(110)-oriented tetragonal MoNb5 surface (P4/mmm, #123), slab thickness = 6.9 Å by PBEsol => computed energy band gap 0.00 eV
(001)-oriented monoclinic GaEu surface (C2/m, #12), slab thickness = 5.2 Å by HSE06 => computed energy band gap 0.00 eV
hexagonal iron diboride (P6_3/mmc, #194) by optPBE-vdW => computed energy band gap 0.00 eV
(001)-oriented cubic InCaF6 surface (Fm-3m, #225), slab thickness = 12.9 Å by r²SCAN+D3(BJ) => computed energy band gap 0.00 eV
(11-20)-oriented hexagonal ordered Cs0.5Rb0.5LaO2 surface (P-6m2, #187), slab thickness = 9.3 Å by HSE06 => computed energy band gap 2.49 eV
(001)-oriented orthorhombic RhHfAs surface (Pnma, #62), slab thickness = 11.3 Å by HSE12s => computed energy band gap 0.00 eV
orthorhombic InSbSe3 (Cmc2_1, #36), sheet, 2 ML by HISS => computed energy band gap 1.00 eV; vs expt.: bulk InSbSe3 (Pnma): band gap = 0.92 eV (optical measurement)
(010)-oriented monoclinic strontium orthogermanate surface (P2_1/m, #11), slab thickness = 14.6 Å by HSE06 => computed energy band gap 4.89 eV
(010)-oriented orthorhombic TiSi2C3 surface (Imm2, #44), slab thickness = 9.6 Å by HSE06 => computed energy band gap 0.97 eV
IrZn2Ge (P63/mmc), (0001) surface, 12.3 Å film by rev-vdW-DF2 => computed energy band gap 0.00 eV
monoclinic Sb2SSe2 (C2/m, #12) by rev-vdW-DF2 => computed energy band gap 0.00 eV; vs expt.: Sb2SSe2 (alloy, Pnma): band gap = 1.25 eV (nanostructure, optical absorption)
(010)-oriented orthorhombic PdNb3 surface (Cmmm, #65), slab thickness = 8.7 Å by HSE06 => computed energy band gap 0.00 eV